Crystal, Symmetry, System, Method, Remark, Computed electronic band gap [eV], experimental value
Pb2SnSeTe2, Cm, "-2.25% biaxial strain parallel to (100), zero out-of-plane strain", PBEsol, -, 0.0, -
Ti3Mn3InAs, Amm2, -, PBEsol, doubtful, 0.0, -
Fe2Pt3, R-3m, spin-unpolarized, rev-vdW-DF2, -, 0.0, -
anatase-type SnO2, I41/amd, -3% uniaxial strain along [110], LDA, -, 1.4, "unstrained SnO2 (rutile, P42/mnm): band gap 3.7 eV (0 K)"
ordered PbZr0.5Ti0.5O3, Cm, -, HSE06, -, 3.9, -
Hf2CTe2, I4/mmm, -, LDA, -, 0.0, -
β-GaN, -, at 10 GPa, HSE06, -, 3.4, "GaN (zincblende, F-43m) at ambient pressure: band gap 3.3 eV (0 K)"
In4SbBi3, Pmma, "Pmma-ordered, unlike-pair fraction 50%", HSE06, -, 0.0, -
HfSi2O6, C222, at 3 GPa, HSE06, -, 6.7, -
Na2BiPO6, R-3, -, PBE, -, 0.4, -
demicheleite-(Br) (BiSBr), -, -1.5% biaxial strain parallel to (100), PBE+D3(BJ), -, 1.9, "unstrained BiSBr (SbSI type, Pnma): band gap 1.88 eV"
Ag3Y2In3, P-6m2, -, LDA, -, 0.0, -
zinc-blende GaP, -, -, HSE06, -, 2.4, "band gap 2.34 eV (zinc blende, 10 K)"
ordered Pb3Hg0.5Zn0.5S4, P2/m, same cell size and shape as Pb6HgZnSe8, r2SCAN, -, 1.2, -
NaOH, Pbcm, -0.75% biaxial strain in the (010) plane, HSE06@PBE, -, 5.3, -
Ca4AsNbS8, C2/m, -, PBE, -, 0.0, -